DFT results

[TM] Rb₂SeCl₆ (Fm-3m, no. 225): volume = 27 Å³/atom [experiment: volume = 27.59 Å³/atom (diffraction)]
[r²SCAN] InAl₃SbAs₃ (P3m1, no. 156), same cell size and shape as GaAl₃SbAs₃ (remark: without LO-TO splitting): highest Γ-point phonon frequency = 401 cm⁻¹
[GGA-PBEsol] NiAs-type MgO (P63/mmc): average lattice thermal conductivity at room temperature = 17.08 W/mK, lattice thermal conductivity perpendicular to the c axis at room temperature = 17.10 W/mK, c-axis phonon thermal conductivity κph at room temperature = 17.04 W/mK, lattice thermal conductivity (κxx + κyy + κzz)/3 at room temperature with one isotope per element = 17.64 W/mK [experiment: MgO (Fm-3m): thermal conductivity = 38 W/(m K) (ceramic, 298 K), thermal conductivity = 38 W/(m K) (polycrystal, 311 K, spectroscopically pure), thermal conductivity = 60 W/(m K) (295 K)]
[SCAN] La₃ScS (lanthanum scandium sulfide) (Pm-3m, no. 221): volume = 34 Å³/atom